Calculated properties

compound; space group; case; theory; remark; result; measured
Sc2CdS4; I-42d; -; GGA-PBE; -; mean atomic volume 21 Å3/atom; -
In2Ga2PAs2Sb; Pmm2; +0.8% uniaxial strain along [001]; GGA-PBEsol; -; "strain-induced change in total energy 0.280 meV/atom; tension-positive uniaxial stress 0.460 GPa"; -
HgCd₂S₂Se; P3m1; -1.6% equibiaxial strain in (0001); Stillinger-Weber (force field); -; "strain-induced change in total energy 5.151 meV/atom; half-trace of the in-plane stress tensor (compression negative) -2.037 GPa"; -
AlPN₂; C2/m; -; rev-vdW-DF2; -; formation energy from the elements -0.6 eV per atom; -
W₃MoS₇Te; -; free-standing 2D crystal, -1.2% in-plane biaxial strain; r²SCAN; doubtful; EA 3.5 eV; -
MoGe2; Pnma; +3.6% uniaxial strain along [100]; PET-OMAD-S (machine-learned potential); -; mean atomic volume 16 Å3/atom; unstrained MoGe2 (Pnma): volume 15.65 Å³/atom (diffraction)
Ge3As4; P63/m; -; r²SCAN; -; "crystallographic density Dx 4.555 g/cm3; mean nearest-neighbour distance 2.469 angstrom; unit cell dimension a 10.38 angstrom; cell length c 4.045 angstrom; ⟨d⟩ from the As site to its 3 NNs 2.480 angstrom"; -
VMo₂S₃Se₃; P3m1; at the lattice parameters of NbMo₂S₃Se₃; PBE+D3(BJ); -; "density of states within about 0.2 eV of the Fermi energy 0.200 states/eV per atom; spin polarization P close to the Fermi level -49.66 %; max. atomic spin moment ms 0.700 μ_B"; -
ordered GaP₀.₄As₀.₆; R3m; under uniaxial strain of +2.25% in the [112̄0] direction, other dimensions fixed; GGA-PBEsol; -; "mean nearest-neighbour distance 2.400 angstrom; shortest bond length from Ga to its first coordination sphere 2.364 angstrom; maximum distance from Ga to its first-shell neighbors 2.460 angstrom"; -
ordered W₀.₅Mo₀.₅S₂; -; free-standing 2D crystal; PBE0@PBE; -; computed bandgap energy 3.0 eV; -
B20 manganese silicide; P2₁3; +3% equibiaxial strain in (111); AM05; -; "density of states within about 0.2 eV of the Fermi energy 0.756 states/eV per atom; spin polarization P close to the Fermi level -38.34 %; max. atomic spin moment ms 1.092 μ_B"; unstrained MnSi (B20, P213): ordered moment 0.4 μB (for Mn, approximate, helical ordered state)
ordered In₀.₇₅Al₀.₂₅N; P3m1; -; GGA-PBE; -; "crystallographic density Dx 6.072 g/cm3; mean nearest-neighbour distance 2.068 angstrom; unit cell dimension a 3.457 angstrom; cell length c 11.29 angstrom; ⟨d⟩ from the Al site to its 4 NNs 2.017 angstrom"; -
ZrMoS4; P-6m2; -; vdW-DF2; doubtful; density of states within about 0.2 eV of the Fermi energy 0.124 states/eV per atom; -
rhombohedral double perovskite Ba₂LaIrO₆; -; +2.4% equibiaxial strain in (0001); GGA-PBE; -; "unit cell dimension a 6.281 angstrom; cell length c 14.45 angstrom; crystallographic density Dx 7.081 g/cm3; mean nearest-neighbour distance 2.217 angstrom; shortest bond length from O to its first coordination sphere 2.000 angstrom; maximum distance from O to its first-shell neighbors 2.000 angstrom"; -
SnZrO₃ (tin zirconium oxide); P4mm; -; GGA-PBEsol; -; computed smallest direct gap 2.066 eV; -
ordered MoS₀.₂₅Te₁.₇₅; Cm; -; rev-vdW-DF2; -; average electron effective mass 0.61 m_e; -
BaPdF₄ (barium palladium fluoride); I4/mcm; -; PET-OMat-S (machine-learned potential); -; mean atomic volume 18 Å3/atom; -
MgNi₂Al₂O₇ (magnesium nickel aluminum oxide); C2/c; -; PBE+U; -; "unit cell dimension a 12.62 angstrom; unit cell dimension b 8.779 angstrom; cell length c 5.420 angstrom; conventional unit-cell parameter β 105.5 °"; -
P2O3; P-3m1; at 3 GPa; GGA-PBE; -; mean atomic volume 11 Å3/atom; P2O3 (P21/m) at ambient pressure: volume 16.60 Å³/atom (diffraction)
rhombohedral perovskite caesium germanium chloride; -; -; LDA; -; hole conductivity effective mass (directional harmonic mean) 0.067 m_e; -
matlockite-type lanthanum oxide chloride; -; -; GGA-PBE; doubtful; hole conductivity effective mass (directional harmonic mean) 1.082 m_e; -
Ti₆CN₅; P2/m; +3.38% [010]/[100] shear strain; GGA-PBEsol; -; "density of states within about 0.4 eV of the Fermi energy 0.376 states/eV per atom; strain-induced change in total energy 6.950 meV/atom; τ 6.956 GPa"; -
cubic CsO₄Cl; F4̄3m; +0.8% equibiaxial strain in (001); PW91; without LO-TO splitting; top zone-centre optical mode 995 cm^-1; -
TiCoNiSi₆ (titanium cobalt nickel silicide); P3m1; under uniaxial strain of +2% in the [11̄00] direction, other dimensions fixed; SevenNet-0 (machine-learned potential); -; "strain-induced change in total energy 3.511 meV/atom; tension-positive uniaxial stress 3.856 GPa"; -
HfZrSe4; -; sheet; LDA; -; EA 5.4 eV; -
LiMn₃Ni₂O₈ (lithium manganese nickel oxide); Imm2; -; PBE+U; -; mean atomic volume 11 Å3/atom; -
EuYGaSi3; Pnma; -; PBE+U; -; formation energy from the elements -0.5 eV per atom; -
RbPbIClBr; Pmmm; -; LDA; -; average electron effective mass 0.12 m_e; -
rutile cobalt difluoride; -; -1.6% equibiaxial strain in (001); SevenNet-l3i5 (machine-learned potential); -; "strain-induced change in total energy 2.486 meV/atom; half-trace of the in-plane stress tensor (compression negative) -2.094 GPa"; -
ZrN (zirconium(III) nitride); P6₃/mmc; +0.75% equibiaxial strain in (101̄0); GGA-PBE; -; "density of states within about 0.2 eV of the Fermi energy 0.285 states/eV per atom; strain-induced change in total energy 2.170 meV/atom; half-trace of the in-plane stress tensor (compression negative) 3.884 GPa"; -
Ti₂NbRu₄Al intermetallic; R3̄m; +0.8% equibiaxial strain in (112̄0); GGA-PBE; -; mean atomic volume 15 Å3/atom; -
Co4Hf4Ge7; I4/mmm; -1% biaxial strain in the (001) plane; PET-OMat-S (machine-learned potential); -; "strain-induced change in total energy 3.324 meV/atom; half-trace of the in-plane stress tensor (compression negative) -3.581 GPa"; -